Calculated properties

At the r2SCAN0 level, PtSnTi2S8 [P3m1] shows a computed largest gap near E_F of 1.788 eV and a computed energy gap between occupied and unoccupied states of 1.788 eV.
At the DFT-HSE06 level, Sb_P (site 3 of 5) in Al5GaP5As [Pm] (1 in 10) shows a computed largest gap near E_F of 1.700 eV and a computed energy gap between occupied and unoccupied states of 1.700 eV.
At the DFT-HSE06 level, neutral W_Mo (site 1 of 2) in ordered W0.25Mo0.75Se1.5Te0.5 [P-6m2] (36-atom cell) shows a computed largest gap near E_F of 0.972 eV and a computed energy gap between occupied and unoccupied states of 0.972 eV.
According to N12-SX, a neutral S vacancy (site 2 of 9) in a sheet of HfSn4S9Se (30-atom cell) has a computed largest gap near E_F of 0.999 eV and a computed energy gap between occupied and unoccupied states of 0.999 eV.
At the DFT (LDA) level, neutral V_N (site 4 of 4) in ordered In1.5Al1.5BN4 [Cmm2] (32-atom cell) (remark: doubtful: the moment doesn't fit the electron count, so bands are partly filled on this k-mesh) shows a computed largest gap near E_F of 1.004 eV and a computed energy gap between occupied and unoccupied states of 0.000 eV.
At the r2SCAN+rVV10 level, S_O in ScBa2AsO6 [Fm-3m] (1 in 24) shows a computed largest gap near E_F of 2.593 eV and a computed energy gap between occupied and unoccupied states of 2.593 eV.
At the DD-RSH-CAM level, ordered MgZr0.5Ti0.5O3 [P4mm] shows a computed largest gap near E_F of 7.216 eV and a computed energy gap between occupied and unoccupied states of 7.216 eV.
At the PBE0 level, ordered Mg0.5Zn0.5S0.75Te0.25 [P3m1] shows a computed largest gap near E_F of 1.794 eV and a computed energy gap between occupied and unoccupied states of 1.794 eV.
According to HISS, Zn2Ba3P4 [C2/m] has a computed largest gap near E_F of 0.442 eV and a computed energy gap between occupied and unoccupied states of 0.442 eV.
According to DFT-HSE06, Cs2LiPO4 [Cmc21] has a computed largest gap near E_F of 6.106 eV and a computed energy gap between occupied and unoccupied states of 6.106 eV.
According to r2SCAN+D3(BJ)-ATM, Sb_Te in AcCsTe2 [R-3m] (12.5% Sb) (remark: doubtful: the cells may be in different spin or electronic states, so their differences needn't come from the stated change) has a computed largest gap near E_F of 1.534 eV and a computed energy gap between occupied and unoccupied states of 0.000 eV.
At the DD-r2SCANH level, Si substituting for Ti in Sn2TiO4 [P42/mbc] (1 in 4) shows a computed largest gap near E_F of 2.149 eV and a computed energy gap between occupied and unoccupied states of 2.149 eV. When undoped Sn2TiO4 (P42/mbc) is measured, the band gap is 1.5 eV (powder, surface photovoltage spectroscopy).